Formula	Space group	Case	Theory	Remark	Result	experiment
Ag3CuIn	No. 62	-	PET-OMAD-S (machine-learned potential)	-	ΔEf 0.01 eV per atom	-
ordered Zr0.75Ti0.25O2(100) slab	No. 65	10.1 Å thick film	DFT-HSE06	-	surface formation energy 1.04 J/m²	-
SrPbGeSe4	No. 40	-	LAK	doubtful: it includes the strain energy of another functional's geometry	formation energy referenced to the Ama2 phases of Sr2GeSe4 and Pb2GeSe4 -15.66 meV atom⁻¹	-
SnTe3	No. 123	-	DFT-r2SCAN	-	atomic volume 32.4 A^3/atom	-
Cs2PbPdCl6	Fm-3m	neutral O interstitial, 40-atom cell	DFT-PBEsol	-	D(E) averaged from about 0.4 eV below to about 0.4 eV above EF 0.325 states/eV per atom	-
VSe5	-	Ti substituting for V in a sheet, 1 in 6	DFT-PBEsol	-	near-EF spin polarization 43.76 %; total magnetization of the cell 4.879 μ_B; maximum spin magnetic moment on a single atom 1.023 μ_B	-
ScFe8Al3	No. 156	neutral vacant Al site (next to 4 Al and 12 Fe), calculated in a cell of 36 atoms	DFT-r2SCAN	-	D(E) averaged from about 0.4 eV below to about 0.4 eV above EF 0.688 states/eV per atom; near-EF spin polarization -34.38 %; total magnetization of the cell 55.42 μ_B; maximum spin magnetic moment on a single atom 2.611 μ_B	-
LaScPt2Ge2	No. 164	-	WC	-	D(E) averaged from about 0.2 eV below to about 0.2 eV above EF 0.385 states/eV per atom	-
GaAl2N3	I-4m2	(100) surface, 4.7 Å film	DFT-HSE06	-	calculated minimum vertical band gap 2.884 eV	GaAl2N3 (alloy, P63mc): band gap 4.87 eV (film, optical transmittance and reflectance)
AcFI2	-	Br substituting for I in a sheet, 1 in 18	DFT-PBEsol	-	ionization potential (IP) 6.64 eV	-
Ti3SnC	Cmcm	-	DFT (LDA)	-	D(E) averaged from about 0.4 eV below to about 0.4 eV above EF 0.693 states/eV per atom	-
Ag3Cu4(100) slab	No. 139	5.7 Å thick film	DFT-r2SCAN	-	mean distance to the closest neighbouring atom 2.535 Å; shortest interatomic distance 2.384 Å	-